Calculated properties

We ran LDA on SnGe4Te5 in R3m and found that its Voigt–Reuss–Hill shear modulus is 31.93 GPa, its polycrystalline Young's modulus (Hill) is 77.22 GPa, its c11 is 104.2 GPa and its c12 is 20.13 GPa.

When HgCd2Mg2Te5 in #5 is calculated with PET-OMat-S+D3(BJ) (machine-learned potential), the Voigt–Reuss–Hill shear modulus is 10.65 GPa, the polycrystalline Young's modulus (Hill) is 29.21 GPa, the ν (Hill average) is 0.371, the longitudinal sound velocity v_l (polycrystalline) is 3.099 km s⁻¹, the transverse sound velocity v_t of the polycrystalline aggregate is 1.401 km s⁻¹ and the Debye temperature Θ_D from the average sound velocity is 145.1 K.

Experiment gives Ni (Fm-3m) a shear modulus of 79 GPa (fcc, commercial purity), a Young's modulus of 214 GPa (293 K), a C11 of 245 GPa (single crystal, 300 K), a C12 of 147.3 GPa (fcc), a C44 of 123.5 GPa (single crystal, 298 K) and a Poisson's ratio of 0.31 (polycrystal, 295 K). When Ni in #225 is calculated with MACE-MPA-0 (machine-learned potential), the Voigt–Reuss–Hill shear modulus is 94.92 GPa, the polycrystalline Young's modulus (Hill) is 248.4 GPa, the c11 is 290.1 GPa, the c12 is 179.1 GPa, the c44 is 136.0 GPa and the ν (Hill average) is 0.308.

When NbTi5C3N3 in #8 is calculated with PET-OMat-S (machine-learned potential), the Voigt–Reuss–Hill shear modulus is 163.9 GPa, the polycrystalline Young's modulus (Hill) is 405.6 GPa and the ν (Hill average) is 0.237.

We ran SevenNet-l3i5+D3(BJ) (machine-learned potential) on GeSnSi2O8 in #10 and found that its Voigt–Reuss–Hill shear modulus is 142.2 GPa, its polycrystalline Young's modulus (Hill) is 355.7 GPa, its maximum phonon frequency at Γ (simulation cell) is 910.1 cm⁻¹ and its mixing enthalpy with respect to P2/m GeSi3O8 and P2/m GeSn3O8 is 64.23 meV/atom.

We ran GGA-PBE on InGaAlSb3 in P3m1 (remark: doubtful) and found that its Voigt–Reuss–Hill shear modulus is 22.26 GPa, its polycrystalline Young's modulus (Hill) is 56.91 GPa, its c11 is 73.88 GPa, its c12 is 32.22 GPa, its c13 is 21.84 GPa and its c33 is 85.46 GPa.

When Zn2MgHgS2Se2 in #1 is calculated with PET-OMat-S+D3(BJ) (machine-learned potential), the Voigt–Reuss–Hill shear modulus is 20.54 GPa, the polycrystalline Young's modulus (Hill) is 55.28 GPa, the maximum phonon frequency at Γ (simulation cell) is 374.4 cm⁻¹, the mixing enthalpy with respect to Cm HgZn3S2Se2 and Cm HgMg3S2Se2 is 11.53 meV/atom, the ν (Hill average) is 0.346 and the longitudinal sound velocity v_l (polycrystalline) is 4.110 km s⁻¹.

When BiInSe3 in C2/m is calculated with LDA, the Voigt–Reuss–Hill shear modulus is 19.39 GPa and the polycrystalline Young's modulus (Hill) is 50.28 GPa.

We ran PET-OMAD-S+D3(BJ) (machine-learned potential) on InGaAl4N6 in Cm and found that its Voigt–Reuss–Hill shear modulus is 91.46 GPa, its polycrystalline Young's modulus (Hill) is 236.0 GPa, its maximum phonon frequency at Γ (simulation cell) is 803.6 cm⁻¹ and its mixing enthalpy with respect to Cmc21 GaAl2N3 and Cmc21 InAl2N3 is 9.490 meV/atom.

When Cd4HgSTe4 in Imm2 is calculated with Stillinger-Weber (force field), the Voigt–Reuss–Hill shear modulus is 20.40 GPa, the polycrystalline Young's modulus (Hill) is 53.41 GPa, the maximum phonon frequency at Γ (simulation cell) is 329.6 cm⁻¹, the mixing enthalpy with respect to Imm2 Hg5STe4 and Imm2 Cd5STe4 is 4.829 meV/atom, the ν (Hill average) is 0.309 and the longitudinal sound velocity v_l (polycrystalline) is 3.448 km s⁻¹.

When CuAgCs2O2 in #12 is calculated with MACE-MPA-0 (machine-learned potential), the Voigt–Reuss–Hill shear modulus is 5.45 GPa and the polycrystalline Young's modulus (Hill) is 14.85 GPa.

We ran GGA-PBEsol on Ge4SnSiN8 in #6 and found that its Voigt–Reuss–Hill shear modulus is 60.92 GPa, its polycrystalline Young's modulus (Hill) is 164.0 GPa, its maximum phonon frequency at Γ (simulation cell) is 949.5 cm⁻¹ and its mixing enthalpy with respect to Pm Ge2SiN4 and Pm Ge2SnN4 is 30.43 meV/atom.

We ran MACE-MPA-0+D3(BJ) (machine-learned potential) on SnTiSrBaO6 in #82 and found that its Voigt–Reuss–Hill shear modulus is 93.21 GPa, its polycrystalline Young's modulus (Hill) is 234.2 GPa, its maximum phonon frequency at Γ (simulation cell) is 758.6 cm⁻¹, its ν (Hill average) is 0.256, its longitudinal sound velocity v_l (polycrystalline) is 6.784 km s⁻¹ and its transverse sound velocity v_t of the polycrystalline aggregate is 3.884 km s⁻¹.

We ran MACE-MPA-0 (machine-learned potential) on NbTaO5 in #26 (remark: doubtful: it relaxed to a cell whose proportions differ from the given one's by over 8%) and found that its Voigt–Reuss–Hill shear modulus is 19.75 GPa, its polycrystalline Young's modulus (Hill) is 50.16 GPa and its mixing enthalpy with respect to Pbam Ta2O5 and Pbam Nb2O5 is 0.259 meV/atom.

We ran GGA-PBEsol on ordered LiCl0.75Br0.25 in #12 and found that its Voigt–Reuss–Hill shear modulus is 22.04 GPa, its polycrystalline Young's modulus (Hill) is 54.15 GPa, its ν (Hill average) is 0.228, its longitudinal sound velocity v_l (polycrystalline) is 4.913 km s⁻¹ and its transverse sound velocity v_t of the polycrystalline aggregate is 2.915 km s⁻¹.

When Ge7Si5 in #146 is calculated with MACE-MPA-0 (machine-learned potential), the Voigt–Reuss–Hill shear modulus is 46.68 GPa, the polycrystalline Young's modulus (Hill) is 117.3 GPa, the c11 is 143.4 GPa, the c12 is 53.41 GPa, the c13 is 39.29 GPa and the c33 is 174.0 GPa.

When Cd4Se3S in P-43m is calculated with GGA-PBE, the Voigt–Reuss–Hill shear modulus is 14.79 GPa, the polycrystalline Young's modulus (Hill) is 40.33 GPa, the mixing enthalpy with respect to F-43m CdSe and F-43m CdS is 4.007 meV/atom, the ν (Hill average) is 0.363, the longitudinal sound velocity v_l (polycrystalline) is 3.657 km s⁻¹ and the transverse sound velocity v_t of the polycrystalline aggregate is 1.695 km s⁻¹.

When Ga2InSc3N6 in #12 is calculated with MACE-MPA-0 (machine-learned potential), the Voigt–Reuss–Hill shear modulus is 109.9 GPa, the polycrystalline Young's modulus (Hill) is 275.2 GPa and the maximum phonon frequency at Γ (simulation cell) is 530.4 cm⁻¹.

We ran GGA-PBEsol on ordered Ta0.75Nb0.25P in #5 (remark: doubtful) and found that its Voigt–Reuss–Hill shear modulus is 121.5 GPa, its polycrystalline Young's modulus (Hill) is 306.6 GPa, its ν (Hill average) is 0.262, its longitudinal sound velocity v_l (polycrystalline) is 6.081 km s⁻¹, its transverse sound velocity v_t of the polycrystalline aggregate is 3.453 km s⁻¹ and its Debye temperature Θ_D from the average sound velocity is 458.6 K.

When Al3Pb2SrGe3H3 in #146 is calculated with GGA-PBEsol, the Voigt–Reuss–Hill shear modulus is 15.07 GPa, the polycrystalline Young's modulus (Hill) is 41.20 GPa, the maximum phonon frequency at Γ (simulation cell) is 1302 cm⁻¹, the ν (Hill average) is 0.367, the longitudinal sound velocity v_l (polycrystalline) is 3.471 km s⁻¹ and the transverse sound velocity v_t of the polycrystalline aggregate is 1.591 km s⁻¹.

When Ge3SnSi2N8 in Pm is calculated with GGA-PBE, the Voigt–Reuss–Hill shear modulus is 66.38 GPa, the polycrystalline Young's modulus (Hill) is 176.8 GPa and the maximum phonon frequency at Γ (simulation cell) is 956.4 cm⁻¹.

We ran PET-OMAD-S (machine-learned potential) on WNbTa4C2N4 in #44 and found that its Voigt–Reuss–Hill shear modulus is 172.9 GPa, its polycrystalline Young's modulus (Hill) is 435.8 GPa, its maximum phonon frequency at Γ (simulation cell) is 756.2 cm⁻¹, its mixing enthalpy with respect to Amm2 Ta2NbCN2 and Amm2 Ta2WCN2 is -5.095 meV/atom, its ν (Hill average) is 0.260 and its longitudinal sound velocity v_l (polycrystalline) is 6.363 km s⁻¹.

We ran SevenNet-l3i5 (machine-learned potential) on SnSiGe2O8 in #3 and found that its Voigt–Reuss–Hill shear modulus is 110.5 GPa, its polycrystalline Young's modulus (Hill) is 282.3 GPa, its maximum phonon frequency at Γ (simulation cell) is 772.9 cm⁻¹, its mixing enthalpy with respect to P2 SnGe3O8 and P2 SnSi3O8 is -8.684 meV/atom, its ν (Hill average) is 0.277 and its longitudinal sound velocity v_l (polycrystalline) is 7.753 km s⁻¹.

When SnGe2O6 in #5 is calculated with rigid-ion Morse (force field), the Voigt–Reuss–Hill shear modulus is 13.39 GPa, the polycrystalline Young's modulus (Hill) is 26.50 GPa, the maximum phonon frequency at Γ (simulation cell) is 1012 cm⁻¹, the ν (Hill average) is -0.010, the longitudinal sound velocity v_l (polycrystalline) is 2.696 km s⁻¹ and the transverse sound velocity v_t of the polycrystalline aggregate is 1.916 km s⁻¹.